formula, space group, system, expt., functional, remark, result
orthorhombic TaHf2C3, "Immm, orthorhombic", in the unit cell of TaTi2C3, -, DFT-PBE, -, mean distance to the nearest neighbour 2.181 Å; mean distance from the Hf site to its 6 nearest neighbours 2.204 Å
CdSn3O4, -, "isolated sheet, in the unit cell of PbSn3O4", -, DFT-PBEsol, doubtful, electron affinity 2.8 eV
monoclinic Li2NiTiS4, "P2/m, monoclinic", uniaxial strain ∥ [001]: -2%, -, DFT-PBEsol, -, net moment 0.1 μB/atom
tetragonal Sc4AlN5, "I4/mmm, tetragonal", uniaxial strain ∥ [100]: +1%, -, DFT-PBE, -, volume 11 Å³/atom
GeSe, -, isolated sheet, -, r²SCAN+rVV10, -, electron affinity 3.4 eV
orthorhombic FeCoB2, "Amm2, orthorhombic", -, -, DFT-PBE, -, lattice constant a 3.002 Å; lattice constant b 2.869 Å; lattice constant c 7.310 Å; density 7.194 g/cm³; mean distance to the nearest neighbour 1.967 Å
monoclinic Ni3Sn2Sb2, "C2/m, monoclinic", -, -, DFT-r2SCAN, -, volume 18 Å³/atom
TiO2, P42/nmc, on the lattice of HfO2, "unstrained TiO2 (anatase, I41/amd): smallest direct gap = 3.98 eV (experiment quoted from earlier work)", DFT-PBE, -, calculated smallest direct gap 2.125 eV
W2Se3S, -, isolated sheet, -, DFT-r2SCAN, -, lowest optical phonon at the zone centre (negative if imaginary) 105.0 cm⁻¹
monoclinic Mg3Cd3Zn2S8, "C2/m, monoclinic", -, -, GLLB-SC, doubtful, mean electron mass 0.31 m_e
monoclinic TaNbO5, "C2/m, monoclinic", external pressure of 6 GPa, -, DFT-PBEsol, -, calculated band gap 2.1 eV
monoclinic In3GaP2As2, "Cm, monoclinic", -, -, PBE+D3, -, calculated band gap 0.2 eV